Q: What does DFT-PBE give for sodium lithium niobium oxide (NaLiNb2O6) (R3) (uniaxial strain ∥ [0001]: -3%)?
A: The mean transverse normal strain is 0.719 %.

Task: estimate the DFT-PBEsol result for KCaHfNbO6 (F-43m).
Answer: heat of formation -2.97 eV/atom

Task: estimate the DFT-PBEsol result for GaB2N3 (Imm2) ((001)-plane biaxial strain: +0.8%).
Answer: strain energy per atom 1.582 meV/atom and average in-plane stress (tensile positive) 4.510 GPa

Task: estimate the rev-vdW-DF2 result for tungsten selenide (WSe2) (P63/mmc) (at the lattice parameters of WS2) (remark: without LO-TO splitting).
Answer: highest phonon wavenumber at q = 0 (without LO–TO splitting) 319 cm^-1
Experimentally, unstrained WSe2 (P63/mmc) has a highest zone-centre phonon of 310 cm⁻¹ (resonant Raman scattering).